{"formula": "rutile SnO2", "sg": "P42/mnm", "xc": "GGA-PBEsol", "volume [Å³/atom]": 12.1, "measured": "volume 11.92 Å³/atom (diffraction)"}
{"formula": "ScGe2SbSe5", "sg": "P3m1", "case": "+1.5% uniaxial strain along [1-100]", "xc": "DFT-LDA", "volume [Å³/atom]": 23.1}
{"formula": "Bi2Mg2Ca", "sg": "P-3m1", "xc": "PBE+D3(BJ)", "volume [Å³/atom]": 29.1, "measured": "volume 29.76 Å³/atom (diffraction)"}
{"formula": "Zr2CSi", "sg": "Pmc21", "xc": "PET-OMAD-S (machine-learned potential)", "volume [Å³/atom]": 14.3}
{"formula": "GaMn3Na2O8", "sg": "C2/c", "xc": "PBE+U", "volume [Å³/atom]": 11.6}
{"formula": "TlAlSSe", "sg": "R3m", "case": "+1.5% biaxial strain in the (0001) plane", "xc": "optB88-vdW", "volume [Å³/atom]": 23.4}
{"formula": "Ni3PtSi4", "sg": "R3", "case": "uniaxially strained by +0.8% along [0001]", "xc": "PET-MAD-S 1.6 (machine-learned potential)", "volume [Å³/atom]": 12.1}
{"formula": "NbTaO5", "sg": "Pmn21", "case": "uniaxially strained by +3% along [001]", "xc": "PET-MAD-S 1.6 (machine-learned potential)", "volume [Å³/atom]": 14.0}